Simulation summary

compound	space group	system	theory	remark	result	experiment
CsPSSe2	Immm, No. 71	+1.6% uniaxial strain along [100]	PET-OMAD-S (machine-learned potential)	-	cell volume per atom 32.1 Å³/atom	-
DyCuP2	I-4m2, No. 119	-	DFT-PBEsol	-	cell volume per atom 17.0 Å³/atom	-
V3C2N	Immm, No. 71	+1.5% biaxial strain in the (001) plane, other dimensions held	HISS	-	D(E) averaged from about 0.2 eV below to about 0.2 eV above E_F 0.389 states/eV per atom; E_strained − E_unstrained 10.47 meV/atom; mean in-plane stress σ_∥ (positive = tensile) 12.70 GPa	-
BaCaCu2Ga2	P-3m1, No. 164	-	PET-OMAD-S (machine-learned potential)	-	elastic constant C44 10.92 GPa; ν_VRH 0.337; isotropic aggregate V_P 3.530 km/s; polycrystalline shear wave velocity 1.752 km/s; Debye temperature from elastic constants 208.0 K	-
B1 zinc selenide	-	-	DFT (r2SCAN)	-	cell volume per atom 18.8 Å³/atom	ZnSe (F-43m): volume 22.76 Å³/atom (diffraction)
Al4NP3	P3m1, No. 156	-	DFT (r2SCAN)	without LO-TO splitting	maximum zone-center phonon frequency (no LO-TO splitting) 713 cm⁻¹	-
Li2MgSnSe4	I-4	-	DFT (LDA)	-	cell volume per atom 24.5 Å³/atom	-
CdPb3Ga4O10	P1, No. 1	-	DFT-PBEsol	-	electron effective mass m* 0.69 m0	-